| crystal | space group | case | method | remark | highest phonon wavenumber at q = 0 (without LO–TO splitting) [1/cm] | observed |
|---|---|---|---|---|---|---|
| La2AuSb | P4/mmm | - | PET-OMat-S (machine-learned potential) | without LO-TO splitting | 133 | - |
| Cu$_{3}$AsS$_{4}$ | P$\bar{4}$3m | -2% uniaxial strain along [110] | r²SCAN | without LO-TO splitting | 329 | - |
| Co$_{3}$Si | Pm$\bar{3}$m | +1.5% biaxial strain in the (111) plane | GGA-PBEsol | without LO-TO splitting | 344 | - |
| KNa2MgH5 | Immm | - | r²SCAN | without LO-TO splitting | 1433 | - |
| CaMgVI$_{6}$ | P312 | -1% biaxial strain in the (0001) plane | rVV10 | without LO-TO splitting | 223 | - |
| Mg$_{2}$Pd$_{2}$Al | Immm | +0.5% uniaxial strain along [001] | PET-OMAD-S (machine-learned potential) | without LO-TO splitting | 374 | - |
| hexagonal diamond silicon | - | +4.5% shear strain between [1-100] and [0001] | GGA-PBEsol | without LO-TO splitting | 506 | unstrained Si (4-layer polytype, P63/mmc): highest zone-centre phonon = 516 cm⁻¹ (powder, Raman at room temperature) |
| BiCrF$_{6}$ | R$\bar{3}$ | - | r²SCAN | without LO-TO splitting | 577 | - |
| nickel oxide | P4$_{2}$/mmc | - | SevenNet-0 (machine-learned potential) | without LO-TO splitting | 370 | NiO (R-3m): highest zone-centre phonon = 398.6 cm⁻¹ (295 K, infrared reflectivity) |
| Nb$_{2}$MoZn | P4/mmm | - | optB88-vdW | without LO-TO splitting | 244 | - |
| Hg$_{2}$Zn$_{3}$S$_{2}$Te$_{3}$ | R3m | -1% biaxial strain in the (10-10) plane | r²SCAN | without LO-TO splitting | 322 | - |
| SrCaPd$_{2}$Zn | Imm2 | - | HSE | without LO-TO splitting | 178 | - |
| Sc$_{2}$ZnGeO$_{6}$ | R3 | - | HSE | without LO-TO splitting | 682 | - |
| Ba$_{2}$CdTe$_{2}$F$_{2}$ | P$\bar{4}$m2 | - | SevenNet-0 (machine-learned potential) | without LO-TO splitting | 236 | - |
| InSi$_{2}$ | R$\bar{3}$m | - | MACE-MPA-0 (machine-learned potential) | without LO-TO splitting | 351 | - |
| Ti$_{3}$RuCN | Imm2 | - | MACE-MPA-0 (machine-learned potential) | without LO-TO splitting | 527 | - |
| TeSe$_{2}$ | R$\bar{3}$m | +1.5% uniaxial strain along [1-100] | rev-vdW-DF2 | without LO-TO splitting | 211 | - |
| La$_{2}$AgGa$_{3}$ | P3m1 | at 1.5 GPa | r²SCAN | without LO-TO splitting | 190 | - |
| Li2AlGaI8 | C2 | +0.75% uniaxial strain along [001] | GGA-PBEsol | without LO-TO splitting | 338 | - |
| Al$_{4}$PNSb$_{2}$ | P$\bar{4}$m2 | - | LDA | without LO-TO splitting | 445 | - |
| MgHg$_{2}$Zn$_{2}$Te$_{5}$ | R3m | - | PET-MAD-S 1.6 (machine-learned potential) | without LO-TO splitting | 281 | - |
| HgZnSn$_{2}$Sb$_{4}$ | I$\bar{4}$ | - | GAM | without LO-TO splitting | 161 | - |
| Ga2NSb | Pmc21 | at 8 GPa | GGA-PBEsol | without LO-TO splitting | 612 | - |
| TaMo$_{5}$ | Cmmm | - | HSE | without LO-TO splitting | 292 | - |
| Co$_{2}$FeZn | P4/mmm | - | HSE | doubtful: it relaxed to a cell whose proportions differ from the given one's by over 8%; without LO-TO splitting | 290 | - |
| La$_{2}$CN$_{2}$O$_{2}$ | P$\bar{3}$m1 | - | r²SCAN | without LO-TO splitting | 2096 | - |
| In$_{2}$Ga$_{2}$AlP$_{5}$ | I$\bar{4}$m2 | - | GGA-PBEsol | without LO-TO splitting | 431 | - |
| Pb2Ge3 | R3m | - | GGA-PBEsol | without LO-TO splitting | 233 | - |
| Au$_{5}$Ag | Cmmm | -0.5% uniaxial strain along [010] | GGA-PBEsol | without LO-TO splitting | 158 | - |
| Ni3Sn-type Sc$_{3}$In | - | - | r²SCAN | without LO-TO splitting | 247 | - |
| MoRu$_{2}$RhAl$_{2}$ | P4mm | - | GGA-PBEsol | without LO-TO splitting | 344 | - |
| Cs4Au2PBi | Amm2 | - | GGA-PBEsol | without LO-TO splitting | 308 | - |